Computed values

formula, symmetry, case, observed, functional, remark, result
CuAgS, No. 63, -, "CuAgS (room-temperature orthorhombic (beta), Cmc21): band gap 1.25 eV (powder, 300 K, diffuse reflectance)", HSE, -, computed least direct gap 1.11 eV
Y2TeSe2, Immm, -, -, HSE, -, computed least direct gap 2.56 eV
NaAsS2, No. 14, -, band gap 2.23 eV, HSE, -, computed least direct gap 2.14 eV; computed band gap with spin-orbit coupling 2.06 eV
Ta2BaO6, No. 162, -, "Ta2BaO6 (hexagonal, P6/mmm): density 7.65 g/cm³ (experimental density); Ta2BaO6 (tetragonal, P4/mbm): band gap 3.8 eV", HSEsol, -, computed least direct gap 6.12 eV; density 7.19 g/cm³; energy above competing phases 12 meV/atom
SrAl4O7, C2/c, -, "SrAl4O7 (C2/c): optical gap 5.11 eV (powder, doped with 15% Dy3+, combustion synthesis, UV absorption)", HSE, -, computed least direct gap 5.55 eV
Y2PbF8, No. 12, -, -, HSE, -, computed least direct gap 7.45 eV
YAP (AlYO3), -, -, -, HSE, -, computed least direct gap 7.36 eV
stannite Cu2ZnGeSe4, I-42m, -, "Cu2ZnGeSe4 (I-4): band gap 1.38 eV (powder, diffuse reflectance)", HSE, -, computed least direct gap 0.81 eV
AlInTe3, No. 9, -, -, HSEsol, -, computed least direct gap 1.86 eV; density 5.24 g/cm³; energy above competing phases 1 meV/atom
YNaS2, No. 166, -, -, HSE, -, computed least direct gap 4.18 eV
BaW2O9Se, No. 4, -, -, HSE, -, computed least direct gap 5.18 eV; computed band gap with spin-orbit coupling 5.05 eV
Cd2MgS3, No. 44, -, -, HSE, -, computed least direct gap 2.82 eV; computed band gap with spin-orbit coupling 2.80 eV
MgP4, No. 14, -, -, HSE, -, computed least direct gap 1.33 eV
Ba3Ti2O7, Fmm2, -, -, HSE, -, computed least direct gap 4.06 eV
IrNaF5, No. 15, -, -, HSE, -, computed least direct gap 2.37 eV
C4H4N8, No. 14, -, -, HSE, -, computed least direct gap 3.29 eV
Ca10P6O24Se, No. 147, -, -, HSE, -, computed least direct gap 4.97 eV
TiBa2S4, No. 62, -, -, HSE, -, computed least direct gap 2.95 eV
Be2ZnTe3, No. 9, -, -, HSE06+D3, -, computed least direct gap 3.00 eV; density 5.57 g/cm³; energy above competing phases 12 meV/atom
O'3-NiNaO2, -, -, density 4.72 g/cm³ (monoclinic low-temperature form), HSE, -, computed least direct gap 2.66 eV; density 4.82 g/cm³; energy above competing phases -35 meV/atom
CdLi2GeSe4, No. 82, -, "CdLi2GeSe4 (Pna21): band gap 2.5 eV (powder, diffuse reflectance); CdLi2GeSe4 (orthorhombic): band gap 2.5 eV", HSE, -, computed least direct gap 2.80 eV; computed band gap with spin-orbit coupling 2.67 eV
MnLiO4, No. 14, -, -, HSE, -, computed least direct gap 2.75 eV
1T-ZrS2, P-3m1, no spin, "ZrS2 (C6 (CdI2 type), P-3m1): density 3.87 g/cm³ (298 K)", r²SCANh, -, computed least direct gap 2.59 eV; density 3.59 g/cm³
Sr3RuO6, P21/c, -, -, HSE, -, computed least direct gap 1.31 eV
α-Nd2S3, -, -, "Nd2S3 (γ, Th3P4-defect structure, I-43d): band gap 2.5 eV", HSE06+D3, 4f levels left out, computed least direct gap 1.39 eV
V3Si2O8, No. 7, -, -, r²SCAN+U, -, computed least direct gap 0.60 eV
mullite-type Mn2BiO5, -, -, "band gap 1.2 eV (approximate value), density 7.33 g/cm³ (pycnometry)", HSE, -, computed least direct gap 2.92 eV; density 7.14 g/cm³; energy above competing phases -61 meV/atom
CsHSeO4, No. 14, -, -, HSE, -, computed least direct gap 5.97 eV
Cr2ZnF12, No. 2, -, -, HSE, -, computed least direct gap 2.80 eV
MgSr2H6, No. 164, -, -, HSE, -, computed least direct gap 4.15 eV
Ni7Te6O18Cl2, No. 148, -, -, r²SCAN+U, -, computed least direct gap 3.43 eV
Cd2Hg2MgTe5, No. 119, -, -, HSE, -, computed least direct gap 1.16 eV